Simulation summary

Ti9In4C6 (P3m1) by r²SCAN -> formation enthalpy -0.82 eV per atom
wulfenite (lead molybdate) by r2SCAN+U -> bulk modulus 76 GPa [measured: bulk modulus = 72.4 GPa (wulfenite, single crystal, 298 K, adiabatic)]
Y4As3Te (Pm-3m) by r²SCAN -> magnetic moment per atom 0.00 Bohr magnetons per atom
Sc4RuRhPb2 (P4/mmm) by r²SCAN -> bulk modulus 87 GPa
Ca4Sn3Te7 (R-3m), (01-18) surface plane by r2SCAN+rVV10 -> surface energy σ 0.48 J m⁻²
Sr5Si2N6 (C2/m) by r²SCAN -> ρ_calc 4.40 g/cm^3, formation energy ΔEcp relative to the most competing phases 49 meV/atom, cohesive energy (E_coh) 4.76 eV per atom
YIn30MoSe40S8 (P1) by r2SCAN+rVV10 -> mean atomic volume 25.1 Å³ per atom
KSr2Ca2N2ClF2 (R3m) by r²SCAN -> bulk modulus 56 GPa
Pt2GaGe (P21/c) by r²SCAN -> bulk modulus 159 GPa
Ru2GaP (P21), (10-1) surface plane by r2SCAN+rVV10 -> surface energy σ 2.07 J m⁻²
BaMgTe2 (Fdd2) by r2SCAN+rVV10 -> ρ_calc 4.63 g/cm^3, cohesive energy (E_coh) 3.76 eV per atom
Ca5Lu2O8 (Immm) by HSE -> computed Eg^dir 4.76 eV
Cu2VI5 (Pm), (100) surface plane by r²SCAN -> hydrogen adsorption energy calculated with the r²SCAN functional 0.40 eV, adsorption energy of CO calculated with the r²SCAN functional -0.86 eV, ΔE(H*) − ΔE(CO*) computed with r2SCAN 1.26 eV
ordered Sr0.4Ca0.6F2 (R-3m), ion: Mn2+ by a hybrid's calculation of manganese's light (HSE06 ΔSCF on r2SCAN+U's structure, scaled to measurement) -> Eem(Mn²⁺) 2.48 eV
Cd7PdCl12F6 (P312), (0001) surface plane by HSE06, as a correction to r2SCAN+rVV10 -> HSE06 ionization potential 8.71 eV, HSE06 electron affinity of the most stable surface 5.75 eV
ScNi3Cu2 (Cmmm), (010) surface plane, non-spin-polarized by r²SCAN -> surface energy σ 1.97 J m⁻²